First-principles data

C substituting for P (site 1 of 2) in Y5P4Sb in R-3m (1 in 12) was studied in HSE06 hybrid DFT, where its energy of substitution equals 3.81 eV.
Within PET-OMat-S (machine-learned potential), the Sn(In) defect (site 2 of 2) in In2GaAl3P6 in Pm (1-in-4 replacement) is found to have an energy of substitution of 0.68 eV.
The V(Y)× defect (site 1 of 2) in Y2H2BrI3 in P3m1 (supercell size: 32 atoms) was studied in HSE06+D3(BJ), where its computed gap between the highest occupied and lowest unoccupied levels equals 0.000 eV.
Within r2SCAN+D3(BJ), a 2D slab of CdI2-type HfSe2 (1 monolayer) is found to have a harmonic mean of the directional hole effective masses of 0.196 m₀.
Within DFT (PBEsol), the (11-20) surface of In3GaPSb3 in R3m (11.1 Å film) is found to have a computed electronic band gap of 0.62 eV.
The Se(Sc) defect in thortveitite (Sc2Si2O7) (1-in-8 replacement) was studied in HSE06 hybrid DFT, where its computed gap between the highest occupied and lowest unoccupied levels equals 2.159 eV, its total spin moment ms of the cell equals 1 μB and its maximum spin magnetic moment on a single atom equals 0.319 μB.
RbAg3Se2 in P-3m1 was studied in AM05, where its mean atomic volume equals 32.2 Å³/atom. As measured, RbAg3Se2 (C2/m) has a volume of 24.75 Å³/atom (diffraction).
A sheet of RhMn3Te8 in R-3m (1 layer) was studied in HSE06 hybrid DFT (remark: doubtful), where its spin polarization P close to the Fermi level equals 50.77 %.